Simulation summary

LiVF3 (space group R-3m); r2SCAN; largest atomic moment 2.59 μB; magnetisation 0.00 T; lead of parallel spins over the best other order -16 meV per magnetic atom
Mn(OH)3·H2O (space group Pc); r2SCAN+rVV10; largest atomic moment 3.29 μB; magnetisation 0.00 T; lead of parallel spins over the best other order -4 meV per magnetic atom
RbCoOBr2 (space group Pbcm); r2SCAN+rVV10; largest atomic moment 2.44 μB; magnetisation 0.00 T; lead of parallel spins over the best other order -383 meV per magnetic atom
CoPt (space group P6_3/mmc); PBE; largest atomic moment 1.96 μB; magnetisation 0.94 T; size of the spin polarisation at Fermi level 65 %; lead of parallel spins over the best other order 61 meV per magnetic atom [measured: CoPt (P4/mmm): ordered moment = 1.7 μB (powder, for Co, neutron diffraction), saturation magnetisation = 1 T (0 K, bulk)]